DFT results

When Al2AsGa3NP3 in #20 (+1.5% biaxial strain in the (001) plane) is calculated with DFT-HSE06, the theoretical direct band gap is 1.840 eV.
We ran DFT-PBEsol on CaCs2O4Sn in #10 and found that its theoretical VBM–CBM gap is 1.98 eV.
When C4MoZr3 in #139 is calculated with r2SCAN+SOC, the average DOS within approximately ±0.2 eV of the Fermi level is 0.349 states/eV per atom.
We ran rev-vdW-DF2 on Ni2Se3 in R-3m (on the lattice of Pd2Se3) and found that its average DOS within approximately ±0.2 eV of the Fermi level is 0.627 states/eV per atom.
We ran PBE+U on Mn2NiWO6 in R3 and found that its total magnetic moment per atom is 0.20 μB per atom.
When Al5Co4Cu in #166 (+1% biaxial strain in the (0001) plane) is calculated with CHGNet 0.3.0 (machine-learned potential), the mean atomic volume is 12.0 A^3/atom.
We ran PET-OMat-S (machine-learned potential) on VNi in P4/nmm and found that its lowest ω_opt(Γ) (< 0 if imaginary) is 184.8 1/cm.
When AlLa3O9Y2 in #156 (on the lattice of La3Y2ScO9) is calculated with DFT-HSE06, the theoretical direct band gap is 3.834 eV.
We ran DFT-HSE06 on MgS6Zn5 in #21 (-3% uniaxial strain along [001], other dimensions held) and found that its theoretical VBM–CBM gap is 3.61 eV.
When S2Ti in #194 is calculated with GFN1-xTB (tight binding) (remark: doubtful: it relaxed to a cell whose proportions differ from the given one's by over 8%), the mean atomic volume is 17.1 A^3/atom. As measured, S2Ti (C2/m) has a volume of 39.12 Å³/atom (diffraction).
When Hf2N3Na in #164 is calculated with DFT-HSE06 (remark: doubtful), the m_h* (harmonic average over directions) is 0.452 m0.
When CoFe in #166 (on the lattice of FePt) is calculated with LDA (VWN), the average DOS within approximately ±0.2 eV of the Fermi level is 1.347 states/eV per atom, the average v_F is 2.515 10⁵ m/s, the spin polarisation in the vicinity of the Fermi level is -74.41 % and the maximum spin magnetic moment on a single atom is 2.727 μ_B. In the lab, unstrained Fe0.5Co0.5 (B2, Pm-3m) shows an ordered moment of 3 μB (for Fe, ordered alloy, approximate value, polarised neutron diffraction).
When Pb2CdSSe2 in I4mm (+0.8% biaxial strain in the (001) plane) is calculated with PET-MAD-S 1.6 (machine-learned potential), the E_strained − E_unstrained is 1.168 meV atom⁻¹ and the mean in-plane normal stress in the tension-positive convention is 0.861 GPa.
We ran BLYP on Al4NiRu3 in #65 (+1.6% uniaxial strain along [001]) and found that its average DOS within approximately ±0.2 eV of the Fermi level is 0.487 states/eV per atom.
We ran TM on Hg2PbTe3 in #164 (at 1 GPa) and found that its average DOS within approximately ±0.2 eV of the Fermi level is 0.300 states/eV per atom.
When Au3CrPd4 in #139 is calculated with PET-OMat-S (machine-learned potential), the elastic stiffness coefficient c44 is 67.82 GPa, the VRH Poisson's ratio is 0.359, the polycrystalline longitudinal elastic wave velocity v_l is 3.768 km s⁻¹, the aggregate shear-wave velocity V_S is 1.768 km s⁻¹ and the Debye temperature Θ_D from the average sound velocity is 234.5 K.